Calculated properties

Q: What does PET-OMAD-S (machine-learned potential) give for ordered Na0.5Li0.5TaS2 (P-3m1, trigonal) ((0001)-plane biaxial strain: -1.5%)?
A: The wavenumber of the lowest-lying optical phonon at the Brillouin zone centre (negative if imaginary) is 43.74 cm-1.

Task: estimate the PBEsol result for Al4InP3Se3 (Pmm2, orthorhombic).
Answer: formation energy from the elements -0.6 eV per atom

Task: estimate the r2SCAN+rVV10 result for NbWTe4 (P2/m, monoclinic).
Answer: theoretical band gap 0.0 eV

Task: estimate the PBEsol result for ordered Al0.75In0.25P0.75As0.25 (Pmm2, orthorhombic).
Answer: wavenumber of the lowest-lying optical phonon at the Brillouin zone centre (negative if imaginary) 72.94 cm-1, ⟨ε_∞⟩ 9.206 and static refractive index n(0) averaged over directions 3.034

Task: estimate the HSE06 result for LaGaSe2 (P2_1, monoclinic) ((001)-plane biaxial strain: +1%).
Answer: unit cell dimension a 4.185 Å, lattice constant b 6.975 Å, length of lattice vector c 7.245 Å, theoretical density 5.985 g cm⁻³, mean nearest-neighbour distance 2.693 Å and minimum first-shell distance around Ga 2.500 Å

Q: What does r²SCAN give for Sr4OSe3 (Pmmm, orthorhombic) (remark: without LO-TO splitting)?
A: The top zone-centre optical mode is 242 cm-1.

Task: estimate the vdW-DF3-opt1 result for Ti3In (I4/mmm, tetragonal).
Answer: volume per atom 18 A^3/atom

Q: What does r²SCAN give for SrZnO2 (R-3m, rhombohedral) ((0001)-plane biaxial strain: +2.4%)?
A: The theoretical lowest direct bandgap is 3.317 eV.
In experiments on SrZnO2 (Pnma), the band gap is 3.95 eV (nanostructure, optical absorption edge).